When Fe4CoGa5 in P4/mmm is calculated with BEEF-vdW, the theoretical energy band gap is 0.00 eV. When ScHf2Fe9 in R-3m (ε = -4.5% along [0001], all other strain components zero) is calculated with PBEsol+DMFT, the theoretical energy band gap is 0.00 eV. When CrGaB2O6 in R-3 (120° spin-spiral state) is calculated with HSE06, the theoretical energy band gap is 5.21 eV. We ran HSE06 on Cu4ZnHgSn2Se6Te2 in Cm (+3% uniaxial strain along [010]) and found that its theoretical energy band gap is 0.37 eV. When C7H8Se in P21 (under an applied pressure of 0.5 GPa) is calculated with LDA, the theoretical energy band gap is 2.79 eV. We ran r2SCAN0 on silicon(IV) oxide in Ama2 (under an applied pressure of 12 GPa) and found that its theoretical energy band gap is 9.48 eV. In the lab, SiO2 (amorphous, fused silica) at ambient pressure shows a band gap of 8.7 eV. When FeS6F2 in P-1 (no spin) is calculated with r2SCAN0, the theoretical energy band gap is 3.02 eV. When Sn4Zn2S3Se3 in C2/m is calculated with AM05, the theoretical energy band gap is 0.00 eV. We ran PBEsol+DMFT on FeCu2Ga in P4/mmm (with the lattice vectors of FeNi2Ga) and found that its theoretical energy band gap is 0.00 eV. We ran r²SCAN on CuSb in P21/m (at 2 GPa) and found that its theoretical energy band gap is 0.00 eV. We ran QSGW on HgSnF6 in R-3 (with the lattice vectors of HgVF6) and found that its theoretical energy band gap is 7.50 eV. We ran HSE06+D3 on zinc indium selenide in R3m (ε_biax = +3% in the (0001) plane) and found that its theoretical energy band gap is 0.72 eV. As measured, unstrained ZnIn2Se4 (defect chalcopyrite, I-4) has a band gap of 1.82 eV (photoelectric). We ran LDA on SnGe2SSe5 in Cm (remark: doubtful: the gap is so narrow that the bands may be crossed or inverted) and found that its theoretical energy band gap is 0.13 eV. When YbOCl in R-3m is calculated with MS1 (remark: 4f levels left out), the theoretical energy band gap is 5.07 eV. When ordered Si0.5Ge0.5S2 in I-4 is calculated with CAM-B3LYP, the theoretical energy band gap is 6.58 eV. When MgV2O2F8 in C2/m (-2% biaxial strain in the (001) plane) is calculated with CAM-B3LYP, the theoretical energy band gap is 8.86 eV. When orthorhombic beryllium silicon nitride in Pna21 (ε_biax = +0.75% in the (001) plane) is calculated with HSE06, the theoretical energy band gap is 6.53 eV. We ran HSE06 on YCuS2 in R-3m and found that its theoretical energy band gap is 3.06 eV. We ran GGA-PBEsol on Ni3C in Pnma and found that its theoretical energy band gap is 0.00 eV. When B4NP2As in P3m1 is calculated with r2SCAN0, the theoretical energy band gap is 1.38 eV. We ran rev-vdW-DF2 on HIrS2 in Pmn21 and found that its theoretical energy band gap is 0.61 eV. When Pb2CdSnSe4 in P3m1 (with the lattice vectors of Pb2CdZnSe4) is calculated with HSE06, the theoretical energy band gap is 0.99 eV. When Sr2Sc2O5 in P4/mmm is calculated with HSE06, the theoretical energy band gap is 3.49 eV. When Fe5Ga2Al in I4/mmm (moments aligned ferromagnetically) is calculated with rMS-RPBEl (remark: doubtful: it relaxed to a cell whose proportions differ from the given one's by over 8%), the theoretical energy band gap is 0.00 eV. We ran HSE06 on magnesium scandium selenide in I-4 and found that its theoretical energy band gap is 3.05 eV. When MgSc2Se4 (Fd-3m) is measured, the optical gap is 2.3 eV (a weak edge, below a stronger one near 2.8 eV, at 295 K, from a Tauc plot of absorption, on a powder). We ran HSE06 on Fe4As3PSe4 in P1 (P1 configuration, 40% heteroatomic pairs) and found that its theoretical energy band gap is 1.29 eV. We ran HSE06+D3(BJ) on ordered Cu2Hf0.5Zr0.5Se3 in Pm (under uniaxial strain of -1.6% in the [010] direction) and found that its theoretical energy band gap is 0.93 eV. When In2TaNbO8 in P2 (-1.2% biaxial strain in the (010) plane) is calculated with GGA-PBEsol, the theoretical energy band gap is 3.42 eV. We ran B3LYP on In7GaP2As6 in Pmm2 and found that its theoretical energy band gap is 0.85 eV. When C18H10Cl2O2S2 in P-1 (under an applied pressure of 1 GPa) is calculated with LDA, the theoretical energy band gap is 1.20 eV. Experiment gives C18H10Cl2O2S2 (P-1) at ambient pressure an optical gap of 2.08 eV (295 K, optical spectroscopy). We ran GGA-PBEsol on ScPt2Ni in I4/mmm and found that its theoretical energy band gap is 0.00 eV. When Ti2SnS4Te2 in Cm is calculated with HSE06, the theoretical energy band gap is 0.00 eV.